DFT results

formula; symmetry; case; lab value; functional; remark; volume [Å³ per atom]
Zr2CN; R-3m, No. 166; ε_biax = +0.5% in the (0001) plane; -; PET-MAD-S 1.6 (machine-learned potential); -; 12.7
ZrO2; P42/nmc; -; volume = 11.13 Å³/atom (diffraction); rigid-ion Morse (force field); doubtful; 11.0
CdZn2O3; Imm2, No. 44; ε_biax = +1% in the (001) plane; -; PET-MAD-S 1.6 (machine-learned potential); -; 13.1
Cd6SeSTe4; C222, No. 21; -; -; GGA-PBE; -; 33.3
InCu7O4; C2/m, No. 12; ε_biax = +0.75% in the (001) plane; -; GGA-PBE; -; 14.9
Zr2S3Te; P3m1; -; -; PBE+D3(BJ); -; 23.3
ZnMn2O4; I41/a; -; ZnMn2O4 (I41/amd): volume = 10.80 Å³/atom (diffraction); GGA-PBEsol; not the ground state; 10.6
Sr2SnTiO6; Fm-3m, No. 225; -; -; GGA-PBEsol; -; 12.6
B1-molybdenum mononitride; Fm-3m, No. 225; -; MoN (P63mc): volume = 10.01 Å³/atom (diffraction); DFT-LDA; -; 9.8
selenium; Pmma, No. 51; ε_biax = +0.75% in the (010) plane; unstrained Se (P21/c): volume = 30.13 Å³/atom (diffraction); GGA-PBEsol; -; 22.3
nickel(II) selenide; P4_2/mmc, No. 131; -; NiSe (P63/mmc): volume = 15.51 Å³/atom (diffraction); r²SCAN+rVV10; -; 18.3
wurtzite CuCl; P63mc; +0.8% uniaxial strain along [1-100]; unstrained CuCl (P63mc): volume = 21.25 Å³/atom (diffraction); GGA-PBE; -; 20.0
CaNi2As2; I4/mmm, No. 139; -; -; PET-OMat-S (machine-learned potential); -; 16.7
PbCdS2; Cm, No. 8; -; -; rev-vdW-DF2; -; 23.8
t-hafnia; -; ε_biax = +3% in the (001) plane; unstrained HfO2 (P21/c): volume = 11.53 Å³/atom (diffraction); GGA-PBEsol; -; 11.3
Ba3ZrTi2O9; Amm2, No. 38; ε_biax = +2% in the (001) plane; -; GGA-PBEsol; -; 13.6